Calculated properties

According to DFT (PBEsol), Ti2CoPtSi2 (P21/m) (+2.4% uniaxial strain along [100]) has a unit-cell parameter a of 6.334 Å, a cell parameter along the b axis of 3.679 Å, a c-axis lattice parameter of 7.061 Å, a volumetric mass density of 8.194 g cm⁻³, an average nearest-neighbor distance of 2.386 Å and a minimum first-shell distance around Si of 2.234 Å.
At the DFT (r2SCAN) level, TiTaWVC₂ (Pm, monoclinic) shows a unit-cell parameter a of 5.208 Å, a cell parameter along the b axis of 3.027 Å, a c-axis lattice parameter of 9.508 Å, a volumetric mass density of 10.81 g cm⁻³, an average nearest-neighbor distance of 2.097 Å and a ∠(a, c) of the conventional cell of 90.44 deg.
At the DFT (PBE) level, wurtzite GaP (biaxial ε∥ = +2%, (0001) plane) shows a unit-cell parameter a of 3.958 Å, a c-axis lattice parameter of 6.352 Å, a volumetric mass density of 3.881 g cm⁻³, an average nearest-neighbor distance of 2.397 Å, a minimum first-shell distance around Ga of 2.397 Å and a longest Ga bond length in the first coordination shell of 2.414 Å. As measured, GaP (P63mc) has a = 3.842, c = 6.335 Å (nanostructure, synchrotron X-ray diffraction). As measured, unstrained GaP (F-43m) has a density of 4.13 g/cm³ (theoretical density).
At the PBE+D3(BJ) level, BiInSb₂Te₆ (Cm, monoclinic) (uniaxial [010] strain of -1%) shows a unit-cell parameter a of 20.15 Å, a cell parameter along the b axis of 4.267 Å, a c-axis lattice parameter of 7.407 Å, a volumetric mass density of 7.007 g cm⁻³, an average nearest-neighbor distance of 3.001 Å and a minimum first-shell distance around Sb of 2.942 Å.
At the DFT (LDA) level, ordered W₀.₇₅Mo₀.₂₅O₃ (Cmmm, orthorhombic) shows a unit-cell parameter a of 7.571 Å, a cell parameter along the b axis of 15.14 Å, a c-axis lattice parameter of 3.786 Å, a volumetric mass density of 6.423 g cm⁻³, an average nearest-neighbor distance of 1.891 Å and a minimum first-shell distance around W of 1.892 Å.
At the PBE+D3(BJ) level, ordered TaWS₂.₅Se₁.₅ (Cm, monoclinic) (biaxial ε∥ = +3%, (100) plane) shows a unit-cell parameter a of 25.02 Å, a cell parameter along the b axis of 3.379 Å, a c-axis lattice parameter of 5.851 Å, a volumetric mass density of 7.776 g cm⁻³, an average nearest-neighbor distance of 2.472 Å and a minimum first-shell distance around Ta of 2.465 Å.
At the DFT (LDA) level, scandium niobium cobalt antimonide (ScNbCo₂Sb₂) (R3m, rhombohedral) shows a unit-cell parameter a of 4.170 Å, a c-axis lattice parameter of 20.39 Å, a volumetric mass density of 8.099 g cm⁻³ and an average nearest-neighbor distance of 2.500 Å.
At the DFT (PBE) level, Tm5Cr21B4 (P6/mmm) shows a unit-cell parameter a of 5.106 Å and a c-axis lattice parameter of 17.98 Å.
According to DFT (PBEsol), tantalum niobium nitride (Ta₂NbN₃) (P6̄2m, hexagonal) (uniaxial [0001] strain of +3%) has a unit-cell parameter a of 5.154 Å, a c-axis lattice parameter of 5.967 Å, a volumetric mass density of 12.02 g cm⁻³, an average nearest-neighbor distance of 2.077 Å, a minimum first-shell distance around Ta of 2.026 Å and a longest Ta bond length in the first coordination shell of 2.170 Å.
At the DFT (PBEsol) level, ordered Hf₀.₂₅Zr₀.₂₅Ti₀.₅O₂ (C222, orthorhombic) shows a unit-cell parameter a of 5.495 Å, a cell parameter along the b axis of 10.09 Å, a c-axis lattice parameter of 5.495 Å, a volumetric mass density of 5.382 g cm⁻³, an average nearest-neighbor distance of 1.978 Å and a minimum first-shell distance around Zr of 2.025 Å.
According to DFT (PBE), ordered Sn₀.₂₅Ge₀.₇₅ (R3m, rhombohedral) has a unit-cell parameter a of 4.237 Å, a c-axis lattice parameter of 20.80 Å, a volumetric mass density of 5.184 g cm⁻³ and an average nearest-neighbor distance of 2.548 Å.
At the DFT (PBEsol) level, WSiC₂ (P3m1, trigonal) (uniaxial [112̄0] strain of -0.5%) shows a unit-cell parameter a of 3.093 Å, a c-axis lattice parameter of 11.09 Å, a volumetric mass density of 8.557 g cm⁻³, an average nearest-neighbor distance of 1.933 Å, a minimum first-shell distance around C of 1.882 Å and a longest C bond length in the first coordination shell of 2.093 Å.
At the DFT (PBE) level, Li2MnCoP2 (P-4m2) (+1% biaxial strain in the (001) plane) shows a unit-cell parameter a of 3.742 Å, a c-axis lattice parameter of 5.842 Å, a volumetric mass density of 3.851 g cm⁻³, an average nearest-neighbor distance of 2.355 Å, a minimum first-shell distance around Li of 2.610 Å and a longest Li bond length in the first coordination shell of 2.768 Å.
At the DFT (PBE) level, Si₂CGe (R3m, rhombohedral) (uniaxial [112̄0] strain of +0.75%) shows a unit-cell parameter a of 3.454 Å, a c-axis lattice parameter of 17.86 Å, a volumetric mass density of 3.788 g cm⁻³, an average nearest-neighbor distance of 2.044 Å, a minimum first-shell distance around C of 1.914 Å and a longest C bond length in the first coordination shell of 2.072 Å.
At the PBE+U level, rubidium potassium chromium fluoride (RbK₂CrF₆) (Fm3̄m, cubic) shows a unit-cell parameter a of 9.134 Å.
At the PBE+U level, potassium barium nickel oxide (KBaNiO₃) (Cmce, orthorhombic) shows a unit-cell parameter a of 5.783 Å, a cell parameter along the b axis of 11.55 Å and a c-axis lattice parameter of 12.76 Å.
At the DFT (PBEsol) level, ordered Ba₀.₂₅Sr₀.₇₅SiN₂ (Cm, monoclinic) (biaxial ε∥ = +3%, (001) plane) shows a unit-cell parameter a of 11.43 Å, a cell parameter along the b axis of 5.694 Å, a c-axis lattice parameter of 7.207 Å, a volumetric mass density of 4.423 g cm⁻³, an average nearest-neighbor distance of 1.959 Å and a minimum first-shell distance around Sr of 2.561 Å.
According to rev-vdW-DF2, copper tin oxide (CuSnO₂) (P4mm, tetragonal) (biaxial ε∥ = +1%, (001) plane) has a unit-cell parameter a of 3.866 Å, a c-axis lattice parameter of 4.261 Å, a volumetric mass density of 5.587 g cm⁻³, an average nearest-neighbor distance of 2.038 Å, a minimum first-shell distance around Cu of 1.962 Å and a longest Cu bond length in the first coordination shell of 1.962 Å.
According to DFT (r2SCAN), MnTiO₃-II (biaxial ε∥ = -1.5%, (0001) plane) has a unit-cell parameter a of 5.097 Å, a c-axis lattice parameter of 14.01 Å, a volumetric mass density of 4.767 g cm⁻³, an average nearest-neighbor distance of 1.906 Å, a minimum first-shell distance around Ti of 1.865 Å and a longest Ti bond length in the first coordination shell of 1.865 Å. Experimentally, unstrained MnTiO3 (LiNbO3 structure (MnTiO3-II), R3c) has a density of 4.68 g/cm³. Experimentally, unstrained MnTiO3 (R3c) has a = 5.205, c = 13.7 Å.
According to DFT (r2SCAN), Ca₃GeS (Imma, orthorhombic) (uniaxial [010] strain of -4.5%) has a unit-cell parameter a of 7.309 Å, a cell parameter along the b axis of 10.26 Å, a c-axis lattice parameter of 7.381 Å, a volumetric mass density of 2.700 g cm⁻³, an average nearest-neighbor distance of 2.748 Å and a minimum first-shell distance around Ca of 2.700 Å.
At the DFT (PBE) level, BaNCSCl (P21/m) (+3% uniaxial strain along [010]) shows a unit-cell parameter a of 5.865 Å, a cell parameter along the b axis of 4.786 Å, a c-axis lattice parameter of 8.799 Å, a volumetric mass density of 3.142 g cm⁻³, an average nearest-neighbor distance of 2.024 Å and a minimum first-shell distance around Ba of 2.908 Å. When BaNCSCl (P21/m) is measured, a = 5.886, b = 4.658, c = 8.644 Å (single crystal, single-crystal X-ray diffraction, on the paper's own axes).
According to DFT (r2SCAN), body-centered cubic La (4 GPa) has a unit-cell parameter a of 4.069 Å, a volumetric mass density of 6.849 g cm⁻³, an average nearest-neighbor distance of 3.524 Å, a minimum first-shell distance around La of 3.524 Å, a longest La bond length in the first coordination shell of 3.524 Å and a volumetric strain of -12.63 %. In the lab, La (γ (bcc), Im-3m) at ambient pressure shows a = 4.26 Å (above 865 °C). In the lab, La (γ, bcc, Im-3m) at ambient pressure shows a density of 5.98 g/cm³ (phase stable above 868 C).
According to DFT (PBEsol), the Ru-Ni-Al compound RuNiAl₂ (P4/mmm, tetragonal) (biaxial ε∥ = +1%, (110) plane) has a unit-cell parameter a of 2.977 Å, a c-axis lattice parameter of 5.733 Å, a volumetric mass density of 6.985 g cm⁻³, an average nearest-neighbor distance of 2.532 Å, a minimum first-shell distance around Ni of 2.531 Å and a longest Ni bond length in the first coordination shell of 2.977 Å.
At the DFT (PBEsol) level, SnSiO4 (Pc) shows a unit-cell parameter a of 5.231 Å, a cell parameter along the b axis of 5.325 Å, a c-axis lattice parameter of 9.097 Å, a volumetric mass density of 3.375 g cm⁻³, an average nearest-neighbor distance of 1.686 Å and a ∠(a, c) of the conventional cell of 125.1 deg.